First-principles data

formula	space group	case	method	remark	volume [Å3/atom]	observed
Co₄MoTi	F-43m	-	EAM (force field)	-	13.1	-
MnCoErSi₂	I-4m2	-	SevenNet-0 (machine-learned potential)	not the ground state	15.0	-
SrZrAu2Ga2	Imm2	at 0.5 GPa	PET-OMat-S (machine-learned potential)	-	21.7	-
β-cristobalite SiO2	I-42d	-	non-SCC DFTB (tight binding)	-	14.1	SiO2 (P3221): volume 12.56 Å³/atom (diffraction)
YSc2In2N5	Immm	-	DFT (PBEsol)	-	12.4	-
In₃NiPd	P3m1	-	DFT (PBE)	-	19.7	-
Ni₂CoMn	Pmmm	-	PET-OMat-S (machine-learned potential)	-	11.4	-
Mo2SSe3	P-6m2	-	r²SCAN+D3(BJ)	-	19.8	-
FeCo	C2/m	-	DFT (PBE)	-	11.5	FeCo (Pm-3m): volume 11.66 Å³/atom (diffraction)
Ni₂NH	P-4m2	pressure: 4 GPa	BLYP	-	8.7	-
RuNiGeSi	P21	+0.5% uniaxial strain along [010]	DFT (PBEsol)	-	12.6	-
Hg₃Cd₂Se₂Te₃	Imm2	biaxially strained by +1.5% in the (001) plane	DFT (PBEsol)	-	32.3	-
monoclinic HfO2	P21/c	-	AM05	-	11.3	volume 11.53 Å³/atom (diffraction)
AgAl	Cmmm	-	DFT (LDA)	-	16.0	AgAl (R-3m): volume 17.18 Å³/atom (diffraction)
Ni₃Co₄Mn	P-4m2	-	DFT (PBE)	-	11.1	-
cubic perovskite CaSnO3	Pm-3m	-	revTPSS	-	13.4	volume 10.97 Å³/atom (diffraction)
rocksalt PbSe	Fm-3m	-	DFT (PBE)	-	30.0	volume 28.71 Å³/atom (diffraction)
ordered AlP₀.₆₂₅As₀.₃₇₅	Pm	-	SevenNet-0+D3(BJ) (machine-learned potential)	-	21.2	-
InScAl₂N₄	I-4m2	-	DFT (PBE)	-	10.6	-
SnHfPb₂O₆	P4/mmm	-	DFT (PBE)	-	14.2	-
PbK₂SiTe₄	C2/m	biaxially strained by -0.75% in the (001) plane	MACE-MPA-0 (machine-learned potential)	-	33.7	-
FePtMn2	F-43m	-	DFT (PBEsol)	-	12.6	-
ZrCeBa₂O₆	P4/mmm	-	MACE-MPA-0 (machine-learned potential)	-	16.7	-
BeZnSTe	Cm	-	DFT (r2SCAN)	-	20.8	-
ordered Si₁.₅Sn₀.₅C	P3m1	biaxially strained by -2.4% in the (0001) plane	PET-OMat-S (machine-learned potential)	-	15.4	-
Ba2PbSnO6	P4/mmm	-	DFT (PBE)	-	15.6	-
NbRuSr₂O₆	C2/m	+1% uniaxial strain parallel to [010]	SevenNet-0 (machine-learned potential)	-	13.1	-
chalcopyrite InCuSe₂	I-42d	pressure: 3 GPa	SevenNet-l3i5+D3(BJ) (machine-learned potential)	-	23.4	InCuSe2 (I-42d) at ambient pressure: volume 24.26 Å³/atom (diffraction)
Ta5MoC3N3	P3m1	-1% uniaxial strain along [11-20]	PET-OMat-S (machine-learned potential)	-	10.8	-
rutile-type ZrO₂	-	-	rigid-ion Morse (force field)	-	12.8	ZrO2 (P21/c): volume 11.74 Å³/atom (diffraction)
In8P3As5	Amm2	-	DFT (PBEsol)	-	27.2	-
NbTa₂ZrN₄	Cmmm	pressure: 1.5 GPa	SevenNet-l3i5 (machine-learned potential)	-	11.1	-